* C2N4O4S3 (space group C2/c), -3% (001) biaxial strain, out-of-plane dimension fixed: r2SCAN+rVV10 hole eff. mass (directional harmonic avg.) 2.565 m0, E(ε) − E(0) 3.302 meV/atom, average in-plane stress (σ_xx + σ_yy)/2 (tensile > 0) -1.385 GPa
* MoW3S7Te (space group P3m1): rVV10 calculated direct band gap 0.778 eV
* HfAg (space group P4/nmm): rSCAN calculated E_g 0.00 eV
* Ga5Al3N4Sb4 (space group R3m): SevenNet-0 (machine-learned potential) enthalpy of formation -0.20 eV/atom
* YbMnSb2 (space group P4/nmm), moments alternating up-down-up-down: r2SCAN meta-GGA (remark: 4f moments left out) magnetic moment per atom 0.00 μB/atom
* InSe, freestanding sheet, uniaxial strain of -0.8% parallel to the shortest primitive vector: GLLB-SC (remark: doubtful) hole eff. mass (directional harmonic avg.) 4.104 m0
* MgCd2HgTe4 (space group P3m1), P3m1 order with 10% unlike pairs: HSE06 hybrid DFT E − E(P3m1 order, 20% unlike pairs) -0.792 meV/atom
* TiNbCo2Si4 (space group P-4m2): SevenNet-0 (machine-learned potential) mean atomic volume 13.4 Å3/atom
* KBi2NbO6 (space group R3): TASK median photon energy of the optical transitions 7.168 eV
* ordered Mo0.25W0.75Te2 (space group P-1): MACE-MPA-0 (machine-learned potential) (remark: doubtful: it includes the strain energy of another functional's geometry) configurational energy (Pm ordering taken as zero) -1.558 meV/atom
* monoclinic CaGe2O5, P = 12 GPa: DFT (PBEsol) mean atomic volume 10.6 Å3/atom [expt.: CaGe2O5 (P1) at ambient pressure: volume = 11.28 Å³/atom (diffraction)]
* Ga4N3F3 (space group Cm): DFT (PBEsol) average electron effective mass 0.17 m0